cubic barium stannate (space group Pm-3m) by r2SCAN0 → formation energy from the elements -2.47 eV atom⁻¹
rhodium silicide (space group P2<sub>1</sub>/c) by PBE+D3 → formation energy from the elements -0.90 eV atom⁻¹ [experimental value: RhSi (P213): formation enthalpy = -122.17 kJ/mol]
Ru2Si3 (space group Pbcn) by vdW-DF2 → formation energy from the elements -0.29 eV atom⁻¹
cubic calcium titanate by r2SCAN0 → formation energy from the elements -3.45 eV atom⁻¹ [experimental value: CaTiO3 (Pnma): formation enthalpy = -1658.5 kJ/mol (298 K)]
CsErZnTe<sub>3</sub> (space group Cmcm) by B3LYP → formation energy from the elements -1.33 eV atom⁻¹
zinc-blende beryllium telluride by HSE → formation energy from the elements -0.50 eV atom⁻¹
Heusler Ni2NbGa (space group Fm-3m) by PBE+D3 → formation energy from the elements -0.38 eV atom⁻¹
full-Heusler Co<sub>2</sub>MnSn by MACE-MPA-0 (a learned potential that was trained on PBE), at its own relaxed structure and not DFT's → formation energy from the elements -0.10 eV atom⁻¹ [experimental value: formation enthalpy = -62.41 kJ/mol (powder, 298 K, high-temperature direct synthesis calorimetry)]
RbBiGeS4 (space group P21/c) by revPBE → formation energy from the elements -0.62 eV atom⁻¹
CsCl-type YCu by rev-vdW-DF2 → formation energy from the elements -0.28 eV atom⁻¹ [experimental value: formation enthalpy = -39 kJ/mol]
pyrochlore yttrium dititanate (space group Fd-3m) by r2SCAN+D4 → formation energy from the elements -3.70 eV atom⁻¹ [experimental value: formation enthalpy = -3870 kJ/mol, or -3.65 eV/atom (powder, 298.15 K, oxide melt solution calorimetry)]
monoclinic HfO2 (space group P21/c) by revTPSS → formation energy from the elements -3.53 eV atom⁻¹ [experimental value: formation enthalpy = -1140 kJ/mol, or -3.93 eV/atom (monoclinic, 298 K)]
alpha-potassium nitrate (space group Pnma) by revPBE → formation energy from the elements -0.89 eV atom⁻¹ [experimental value: formation enthalpy = -494.5 kJ/mol (niter, 298 K)]
AuCu3-type YPt<sub>3</sub> by vdW-DF-cx → formation energy from the elements -1.02 eV atom⁻¹ [experimental value: formation enthalpy = -348 kJ/mol (give or take 0.021, by direct synthesis calorimetry)]
vacancy-ordered double perovskite cesium tellurium iodide by r2SCAN0 → formation energy from the elements -0.97 eV atom⁻¹
CsAg5Te3 (space group P42/mnm) by optB88-vdW → formation energy from the elements -0.29 eV atom⁻¹
w-indium nitride by GGA-PBE → formation energy from the elements 0.12 eV atom⁻¹ [experimental value: formation enthalpy = -17 kJ/mol, or -0.0881 eV/atom]
cadmium silicon phosphide chalcopyrite by r²SCAN → formation energy from the elements -0.29 eV atom⁻¹ [experimental value: formation enthalpy = -108.8 kJ/mol]
CdSb (space group Pbca) by PET-MAD (a learned potential that was trained on r2SCAN), at its own relaxed structure and not DFT's → formation energy from the elements -0.11 eV atom⁻¹ [experimental value: formation enthalpy = -15.1 kJ/mol, or -0.0783 eV/atom (298 K)]
gold(I) iodide (space group P4<sub>2</sub>/ncm) by PET-OMATPES (a learned potential that was trained on r2SCAN), at its own relaxed structure and not DFT's → formation energy from the elements -0.09 eV atom⁻¹ [experimental value: formation enthalpy = 0 eV/atom (298 K)]
TmFeO3 (space group Pnma) by r2SCAN0 → formation energy from the elements -3.08 eV atom⁻¹
rock-salt silver bromide by r2SCAN-L → formation energy from the elements -0.44 eV atom⁻¹ [experimental value: formation enthalpy = -100.37 kJ/mol (298 K)]
CsCl-type CsI (space group Pm-3m) by HSE → formation energy from the elements -1.68 eV atom⁻¹ [experimental value: formation enthalpy = -342 kJ/mol, or -1.77 eV/atom (298 K)]
Ir2S3 (space group Pbcn) by RPBE → formation energy from the elements -0.26 eV atom⁻¹ [experimental value: formation enthalpy = -234 kJ/mol]
kesterite CZTS by SCAN → formation energy from the elements -0.55 eV atom⁻¹ [experimental value: formation enthalpy = -467.6 kJ/mol]
layered LCO by HSEsol → formation energy from the elements -1.78 eV atom⁻¹ [experimental value: formation enthalpy = -679.6 kJ/mol (powder, 300 K)]
CsCl-type IrAl by HSE → formation energy from the elements -1.17 eV atom⁻¹ [experimental value: formation enthalpy = -185.5 kJ/mol (powder, direct synthesis calorimetry)]
A15 triniobium aluminide by HSE06+D3 → formation energy from the elements -0.23 eV atom⁻¹ [experimental value: formation enthalpy = -77 kJ/mol (powder, 298 K, Knudsen effusion vapour pressure)]
AlB2-type thorium disilicide by GGA-PBEsol → formation energy from the elements -0.68 eV atom⁻¹ [experimental value: formation enthalpy = -174.1 kJ/mol, or -0.6015 eV/atom (hexagonal, 298 K)]
sodium ferrite (space group Pna2<sub>1</sub>) by GGA-PBEsol → formation energy from the elements -1.51 eV atom⁻¹ [experimental value: formation enthalpy = -698.3 kJ/mol (orthorhombic, 298 K)]
rock-salt thulium arsenide by r2SCAN0 → formation energy from the elements -1.88 eV atom⁻¹ [experimental value: formation enthalpy = -72.8 kcal/mol (NaCl structure)]
half-Heusler ZrCoSb (space group F-43m) by PBE+D3 → formation energy from the elements -0.81 eV atom⁻¹